Computed values

Experiment gives SmScO3 (Pnma) a band gap of 5.55 eV (film, ellipsometry). With r2SCAN+rVV10, we obtain for orthorhombic perovskite samarium scandate (remark: 4f levels left out) a theoretical band gap of 5.0 eV.

Experimentally, PbTl4Te3 (I4/mcm) has a = 8.841, c = 13.056 Å (tetragonal, X-ray diffraction). Calculations on PbTl4Te3 (#140) with r2SCAN-L yield a lattice constant a of 9.005 Å and a lattice constant c of 13.411 Å.

Experimentally, Sn3HgCs2Se8 (P212121) has a band gap of 1.96 eV (orthorhombic). Calculations on Sn3HgCs2Se8 (#19) with RPBE (remark: it relaxed far from the starting structure) yield a theoretical band gap of 1.4 eV.

As measured, Li2WO4 (R-3) has a volume of 13.61 Å³/atom (diffraction). Calculations on lithium tungstate (#148) with PET-MAD (a learned potential that was trained on r2SCAN), at its own relaxed structure and not DFT's yield a volume of 13 Å³/atom.

With vdW-DF3-opt2, we obtain for lithium metagermanate (#36) an elastic constant C33 of 134 GPa, an elastic constant C44 of 51.4 GPa and an elastic constant C66 of 36.6 GPa.

In experiments on Hg6Cs2S7 (P42nm), a = 13.958, c = 4.159 Å (tetragonal). Calculations on Hg6Cs2S7 (#102) with SCAN yield a lattice constant a of 14.083 Å and a lattice constant c of 4.194 Å.

Calculations on CdCl2-type CoCl2 (R-3m) with B3LYP (remark: it relaxed far from the starting structure) yield a static dielectric constant of 4.

With HSEsol, we obtain for L21-AlTiNi2 a formation energy of -0.7 eV/atom.

With optB88-vdW, we obtain for gadolinium monosilicide (#62) a formation energy of -0.8 eV/atom.

Measurements on CdGeP2 (I-42d) find a refractive index of 3.15 (chalcopyrite, at 10600 nm) and a size of the birefringence of 0.0135 (at 2100 nm, optically positive, prism). With HSEsol, we obtain for chalcopyrite cadmium germanium phosphide (#122) (remark: of the electrons alone, at long wavelengths) a refractive index of 3.16 and a birefringence of 0.0115.

With AM05, we obtain for scheelite-type lithium gadolinium fluoride a theoretical least direct gap of 5.05 eV.

Calculations on SmNaP2S6 (#14) with OFR2 yield a formation energy of -1.0 eV/atom.

Calculations on B2 AgLa with HSE06+D3 yield a formation energy of -0.2 eV/atom.

Experimentally, ZnGd2BaO5 (Pnma) has a = 12.497, b = 5.776, c = 7.16 Å (diffraction, on the paper's own axes). With r2SCAN0, we obtain for ZnGd2BaO5 (#62) a lattice constant a of 12.433 Å, a lattice constant b of 5.748 Å and a lattice constant c of 7.133 Å.

Calculations on brannerite-type magnesium metavanadate with r2SCANh yield a theoretical least direct gap of 3.96 eV.

Calculations on vanadium(III) chloride (#148) with LAK yield a magnetic moment of 0.5 μB/atom.

Measurements on Pb5Ge3O11 (P3) find a shear modulus of 23.82 GPa (trigonal, single crystal, 298 K, Hill average of single-crystal constants, adiabatic, ultrasonic pulse), a Poisson's ratio of 0.248 (trigonal, single crystal, 298 K, Hill average of single-crystal constants, adiabatic, resonance), a C11 of 68 GPa (298 K, ultrasonic), a C12 of 25.2 GPa (298 K, ultrasonic pulse superposition) and a C13 of 18.9 GPa (298 K, ultrasonic). Calculations on Pb5Ge3O11 (P3) with BEEF-vdW yield an isotropic shear modulus of 19.4 GPa, an isotropic Young's modulus of 48.1 GPa, an isotropic Poisson's ratio of 0.239, an elastic constant C11 of 60.3 GPa, an elastic constant C12 of 22.8 GPa and an elastic constant C13 of 11.4 GPa.

With HSE06 hybrid DFT, we obtain for BaLa2In2S7 (Pbam) a formation energy of -1.7 eV/atom.

In the lab, ZrSe2 (P-3m1) shows a = 3.77, c = 6.14 Å (CdI2 type). With revPBE+D3, we obtain for 1T-ZrSe2 (P-3m1) a lattice constant a of 3.708 Å and a lattice constant c of 5.910 Å.

Calculations on szomolnokite (FeSO4·H2O) (C2/c) with AM05 (remark: in its own antiferromagnetic order) yield a magnetic moment of 0.0 μB/atom.

With RPBE, we obtain for NaCl-type gadolinium arsenide a spin moment of Gd of 6.95 μB.

Measurements on Cs2AgBiBr6 (Fm-3m) find a smallest direct gap of 2.5 eV (film, optical absorption). Calculations on cesium silver bismuth bromide double perovskite (cell and ions relaxed in r2SCAN+rVV10) with DD-RSH-CAM with spin-orbit coupling yield a theoretical least direct gap of 3.35 eV.

In the lab, OsS2 (Pa-3) shows an optical gap of 2.0 eV (298 K). With HSE06 hybrid DFT, we obtain for pyrite-type osmium disulfide (#205) a theoretical band gap of 1.0 eV.

In the lab, CuS (P63/mmc) shows a = 3.794, c = 16.341 Å (hexagonal covellite, powder, XRD). With rVV10, we obtain for covellite copper(II) sulfide a lattice constant a of 3.826 Å and a lattice constant c of 16.632 Å.